[PBEsol] Ge5Si (No. 44), uniaxial strain ε = -2% along [100]: lowest ω_opt(Γ) (< 0 if imaginary) = 73.87 cm-1
[rVV10] B2NSb (No. 187): mass density = 3.992 g/cc, mean nearest-neighbour distance = 1.944 angstrom, a-axis lattice constant = 3.368 angstrom, lattice constant c = 6.664 angstrom, mean bond length between the Sb site and its 3 nearest neighbours = 1.944 angstrom
[PBE] Tb3Al (Pm-3m), +2% uniaxial strain along [111], other dimensions held: mean nearest-neighbour distance = 3.351 angstrom, minimum distance from Al to its nearest neighbors = 3.351 angstrom, longest Al bond length in the first coordination shell = 3.396 angstrom
[r2SCAN] I2O6Zn (No. 4), (001) in-plane biaxial strain of +0.75%: a-axis lattice constant = 5.538 angstrom, cell parameter along the b axis = 5.158 angstrom, lattice constant c = 9.372 angstrom, mass density = 5.152 g/cc, mean nearest-neighbour distance = 1.846 angstrom, minimum distance from O to its nearest neighbors = 1.819 angstrom; vs lab value: I2O6Zn (P21): a = 10.931, b = 5.126, c = 10.929 Å (single crystal, single-crystal X-ray diffraction, on the paper's own axes); unstrained I2O6Zn (phase not stated): density 5.063 g/cm³ (278 K)
[PBE] Cu2InScO4 (P-31m): V/N = 14 Å³/atom
[PBEsol] Hf6NiSb2 (No. 189), (0001) in-plane biaxial strain of -1%: ε_⊥ (normal to the (0001) plane) = 0.991 %
[LDA] rock-salt ZrC (Fm-3m), +4.5% uniaxial strain along [001] (remark: without LO-TO splitting): highest optical phonon frequency at Γ = 471 cm-1; vs lab value: unstrained ZrC (Fm-3m): zone-centre TO phonon 13 THz (zone-centre optical mode, TO and LO not distinguished)
[optB88-vdW] NiAs-type MnSb (No. 194): total magnetic moment per atom = 1.6 μB per atom; vs lab value: saturation moment per atom 1.75 μB (NiAs type, extrapolated to 0 K)
[PBE] monoclinic HNaO (No. 11), (001) in-plane biaxial strain of +2% (remark: doubtful): hole conductivity effective mass (directional harmonic mean) = 1.424 m_e
[HSE03] cubic HfO2: calculated bandgap = 5.1 eV; vs lab value: HfO2 (phase not stated): band gap 5.9 eV
[MACE-MPA-0 (machine-learned potential)] CSi3 (No. 156), at 1.5 GPa: V/N = 14 Å³/atom
[PBEsol] Pb2Mg3S4Se (Imm2): calculated bandgap = 0.9 eV
[rev-vdW-DF2] Cl6W (No. 229), biaxially strained by +1% in the (001) plane, cell otherwise fixed: E(ε) − E(0) = 0.178 meV/atom, ⟨σ_∥⟩ (tension positive) = 0.196 GPa
[SevenNet-0 (machine-learned potential)] TaSTe, sheet, +2% biaxial strain in its plane: E(ε) − E(0) = 3.512 meV/atom, average in-plane stress σ_2D (+ tensile, − compressive) = 0.772 N/m
[PBEsol] Cd7S5Se2 (No. 160), uniaxial strain ε = +2% along [1-100]: hole conductivity effective mass (directional harmonic mean) = 0.267 m_e, E(ε) − E(0) = 1.443 meV/atom, σ (uniaxial, tension positive) = 0.994 GPa
[PET-OMAD-S (machine-learned potential)] C2GePb2 (No. 160): bulk modulus B = 70 GPa